DFT results

Q: What does M06-SX give for Hf2IrAl3 (R-3m)?
A: The density of states within about 0.2 eV of the Fermi energy is 0.327 states/eV per atom.

Task: estimate the MACE-MPA-0+D3(BJ) (machine-learned potential) result for LaK2RbBr6 (R3) (-1% biaxial strain in the (0001) plane).
Answer: strain energy 0.486 meV atom⁻¹ and average in-plane stress (σ_xx + σ_yy)/2 (tensile > 0) -0.177 GPa

Task: estimate the HSE result for ordered In0.5Ga0.5Se (P21/m).
Answer: computed band gap 1.1 eV

Task: estimate the GGA-PBEsol result for SnMnRb2S4 (I-42m).
Answer: atomic volume 26 Å³ per atom

Task: estimate the HISS result for ZnSr2Ba (I4/mmm).
Answer: density of states within about 0.2 eV of the Fermi energy 0.894 states/eV per atom

Q: What does rVV10 give for WMgS4 (C2/c)?
A: The formation energy per atom is -0.8 eV/atom.

Task: estimate the GGA-PBEsol result for Mo3V (Fm-3m) (remark: without LO-TO splitting).
Answer: highest optical phonon frequency at Γ 280 cm⁻¹

Task: estimate the GGA-PBEsol result for ordered In0.5Al0.5P (Pmn21) (remark: without LO-TO splitting).
Answer: highest optical phonon frequency at Γ 426 cm⁻¹

Q: What does GGA-PBEsol give for Sn2Cu4Ti3 (P-62m) (remark: without LO-TO splitting)?
A: The highest optical phonon frequency at Γ is 271 cm⁻¹.

Q: What does r²SCAN give for thortveitite-type Sc2Ge2O7 (C2/m) (+0.75% biaxial strain in the (100) plane) (remark: without LO-TO splitting)?
A: The highest optical phonon frequency at Γ is 1028 cm⁻¹.

Task: estimate the GGA-PBEsol result for NbCuO3 (C2/m) (+1.5% biaxial strain in the (100) plane).
Answer: atomic volume 14 Å³ per atom
When unstrained NbCuO3 (C2/m) is measured, the volume is 13.54 Å³/atom (diffraction).

Q: What does HSE12 give for SrBaGe (F-43m)?
A: The computed band gap is 0.7 eV.

Task: estimate the SG4 result for In5AuBa (P4/mmm).
Answer: lowest optical phonon frequency at Γ (imaginary shown as negative) 50.66 cm⁻¹

Q: What does GGA-PBEsol give for WGe2 (I4/mmm)?
A: The density of states within about 0.4 eV of the Fermi energy is 0.272 states/eV per atom.

Task: estimate the rVV10 result for Tl2H2TeSe (P-1) (remark: doubtful: it relaxed to a cell whose proportions differ from the given one's by over 8%).
Answer: longitudinal sound velocity v_l (polycrystalline) 1.736 km s⁻¹, polycrystalline transverse sound velocity 0.991 km s⁻¹ and Debye temperature (elastic) 107.6 K

Task: estimate the PET-OMAD-S (machine-learned potential) result for InZnZrHf (P4mm).
Answer: elastic stiffness c44 72.78 GPa, ν (Hill average) 0.302, longitudinal sound velocity v_l (polycrystalline) 4.130 km s⁻¹, polycrystalline transverse sound velocity 2.200 km s⁻¹ and Debye temperature (elastic) 272.8 K

Task: estimate the DD-RSH-CAM result for ordered Sc0.5In0.5N (Pmmn) (at 2 GPa).
Answer: computed smallest direct gap 3.146 eV

Task: estimate the r²SCAN result for SnPd2Ti (P4/mmm).
Answer: computed band gap 0.0 eV

Q: What does r²SCAN give for InMo4C2As (P-6m2)?
A: The formation energy per atom is -0.1 eV/atom.

Task: estimate the GGA-PBEsol result for ZnAu6Mo (P4/mmm).
Answer: atomic volume 17 Å³ per atom

Task: estimate the MACE-MPA-0 (machine-learned potential) result for VTaGe (P-62m).
Answer: atomic volume 15 Å³ per atom

Q: What does r²SCAN give for Pt5W (P2/m)?
A: The atomic volume is 15 Å³ per atom.

Q: What does GGA-PBEsol give for rock-salt HfN (Fm-3m) (+2% biaxial strain in the (111) plane, other dimensions held)?
A: The room-temperature resistivity is 13 μΩ-cm.
Experimentally, unstrained HfN (fcc, Fm-3m) has a resistivity of 33 μΩ cm.

Q: What does vdW-DF2 give for ScBr2I (C2/m) (remark: doubtful)?
A: The average electron effective mass is 1.59 m_0.

Q: What does B3LYP give for HgRbKTe (F-43m)?
A: The computed smallest direct gap is 2.800 eV and the median optical excitation energy is 4.022 eV.

Task: estimate the PBEsol+DMFT result for γ′-AlNi3.
Answer: largest screened d-shell local moment in the paramagnetic phase 0.151 μ_B, highest instantaneous on-site magnetic moment of the d electrons 0.999 μ_B and quasiparticle mass enhancement 1/Z 1.663

Task: estimate the HSE result for CaLa2SnO6 (R3).
Answer: computed band gap 5.5 eV

Task: estimate the mBEEF result for tetragonal ZrSrO3 (I4/mcm).
Answer: computed band gap 4.2 eV

Task: estimate the r²SCAN result for NiAs-type ScTe (P63/mmc) (+2% uniaxial strain along [1-100], other dimensions held) (remark: without LO-TO splitting).
Answer: highest optical phonon frequency at Γ 204 cm⁻¹

Task: estimate the rVV10 result for skippenite (Bi2Se2Te) (R-3m) (-0.75% biaxial strain in the (0001) plane).
Answer: atomic volume 32 Å³ per atom
Experimentally, unstrained Bi2Se2Te (R-3m) has a volume of 29.43 Å³/atom (diffraction).

Q: What does rev-vdW-DF2 give for SnInPdBa (R3m)?
A: The formation energy per atom is -0.5 eV/atom.

Task: estimate the r²SCAN result for LiTi2Sb3 (P-4m2).
Answer: density of states within about 0.2 eV of the Fermi energy 0.574 states/eV per atom, orientationally averaged unscreened plasma frequency 2.356 eV, ħω_p,ab 2.634 eV, bare c-axis plasma frequency ω_p,c 1.667 eV, directionally averaged resistivity–mean free path product 28.44 10⁻¹⁶ Ω m² and product of resistivity and electron mean free path in the ab plane 24.86 10⁻¹⁶ Ω m²